| Crystal | Symmetry | Case | measured | Functional | Remark | Result |
|---|---|---|---|---|---|---|
| MnRuP4 | P2/m | - | - | DFT (PBEsol) | - | longitudinal sound velocity v$_{l}$ (polycrystalline) 7.922 km s⁻¹; speed of sound (shear waves, polycrystal) 4.775 km s⁻¹; Debye characteristic temperature from elastic data 658.2 K |
| Nb$_{2}$InB$_{2}$ | #65 | - | - | AM05 | - | volume per atom 13.5 Å³ per atom |
| Ag$_{5}$Cu | #123 | - | - | r2SCAN+SOC | - | average DOS within approximately ±0.2 eV of the Fermi level 0.265 states/eV per atom |
| MgZrPdAg | #216 | - | - | mBEEF | - | volume per atom 17.9 Å³ per atom |
| BaN6 | Fddd | - | - | DFT (PBEsol) | - | computed minimum vertical band gap 3.782 eV |
| AgNCO | P21/m | - | - | HSEsol | - | computed minimum vertical band gap 4.549 eV |
| NiCu$_{2}$ | #139 | -0.8% uniaxial strain parallel to [110] | - | hybrid DFT (HSE06) | without LO-TO splitting | highest-frequency Γ mode without LO–TO splitting 243 cm⁻¹ |
| SrCaZn$_{2}$Si$_{2}$ | #164 | - | - | MS2 | - | average DOS within approximately ±0.2 eV of the Fermi level 0.202 states/eV per atom |
| CaZn$_{3}$Al | #107 | - | - | DFT (r2SCAN) | - | computed band-gap energy 0.00 eV |
| Au | Fm-3m | - | volume = 16.88 Å³/atom (293 K, diffraction) | N12 | - | volume per atom 17.4 Å³ per atom |
| In$_{2}$S$_{2}$Se | #166 | - | - | HSE06+D3 | - | computed band-gap energy 1.21 eV |
| Ba$_{3}$FeBi$_{2}$O$_{9}$ | #164 | - | - | hybrid DFT (HSE06) | - | enthalpy of formation -1.87 eV atom⁻¹ |